Computed values

r2SCAN run on iridium tetrafluoride (Fdd2, no. 43), under 2.5 GPa pressure finished: total magnetic moment per atom = 0.20 μB per atom
PBEsol+SOC run on CeOF (P63/mmc) finished: total magnetic moment per atom = 0.32 μB per atom
MS2 run on hexagonal Mn3Sn, under 2 GPa pressure finished: total magnetic moment per atom = 2.66 μB per atom
rev-vdW-DF2+U run on C14H20CuF12N2O2 (P2/c, no. 13) finished: total magnetic moment per atom = 0.02 μB per atom
PBEsol run on trimanganese silicide (Pm-3n, no. 223) finished: total magnetic moment per atom = 0.40 μB per atom
r2SCAN run on CeAuGe (P63mc) finished: total magnetic moment per atom = 0.33 μB per atom
MS0 run on Cs2LiVI6 (P-3m1), +2% uniaxial strain along [0001] finished: total magnetic moment per atom = 0.20 μB per atom
rev-vdW-DF2 run on copper(II) metaarsenite (P42/mbc, no. 135), ε_biax = +1.5% in the (110) plane finished: total magnetic moment per atom = 0.14 μB per atom; vs expt.: unstrained CuAs2O4 (tetragonal trippkeite (schafarzikite type), P42/mbc): saturation moment per atom 0.15 μB (1.85 K, SQUID magnetization)
v2-sregTM run on MnCo2Al (Fm-3m), -1.6% biaxial strain in the (110) plane finished: total magnetic moment per atom = 1.00 μB per atom; vs expt.: unstrained MnCo2Al (Fm-3m): saturation moment per atom 1.01 μB (bulk)
r2SCAN run on NaErTe2 (R-3m, no. 166) finished: total magnetic moment per atom = 0.75 μB per atom
PBEsol run on Ca2CrVO6 (C2/m) finished: total magnetic moment per atom = 0.28 μB per atom
BEEF-vdW run on TbPtAs (F-43m, no. 216) finished: total magnetic moment per atom = 1.97 μB per atom